Computed values

We ran PBE on Sn2GePb(11-20) surface [No. 156] (4.6-Å-thick slab) and found that its calculated direct gap Eg,dir is 0.155 eV.
When a nanosheet of W3S4Se2 [No. 8] (number of layers: 1) is calculated with PBE+D3(BJ), the calculated direct gap Eg,dir is 1.851 eV.
When the (010) surface of Al5InP3As3 [Cm] (17.9 Å film) is calculated with LDA, the calculated direct gap Eg,dir is 1.460 eV.
When Ga2AlPAs2(010) surface [No. 44] (12.0-Å-thick slab) is calculated with HSE06@PBE, the calculated direct gap Eg,dir is 2.129 eV.
We ran HSE06@PBE on CuPt-ordered InP0.5As0.5(11-20) surface (8.5-Å-thick slab) and found that its calculated direct gap Eg,dir is 1.653 eV.
We ran optB88-vdW on InSc2N3(001) surface [No. 71] (9.6-Å-thick slab) and found that its calculated direct gap Eg,dir is 0.652 eV.
We ran PBE0@PBE on a nanosheet of 4H-SnS2 [No. 186] (3-layer-thick film) and found that its calculated direct gap Eg,dir is 3.080 eV. In experiments on bulk SnS2 (CdI2 type (C6), P-3m1), the smallest direct gap is 2.88 eV (direct transition, optical absorption).
When a sheet of PbSnI6 [R3] (1 layer) is calculated with HSE06@PBE, the calculated direct gap Eg,dir is 1.643 eV.
When SrSnS3(010) surface [No. 62] (5.8-Å-thick slab) is calculated with HSE06@PBE, the calculated direct gap Eg,dir is 2.607 eV.
We ran HSE06 on LiNbO3-type LiTaO3(11-20) surface (10.3-Å-thick slab) and found that its calculated direct gap Eg,dir is 4.977 eV. Experiment gives bulk LiTaO3 (R3c) a smallest direct gap of 4.9 eV (298 K).
When ordered Ge0.5Si0.5O2(110) surface [No. 20] (15.0-Å-thick slab) is calculated with PBE0@PBE, the calculated direct gap Eg,dir is 6.995 eV.
We ran PBE0@PBE on a nanosheet of 1T-HfSe2 (3-layer-thick film) and found that its calculated direct gap Eg,dir is 3.032 eV. In the lab, bulk HfSe2 (1T, P-3m1) shows a smallest direct gap of 2.02 eV (reflectivity).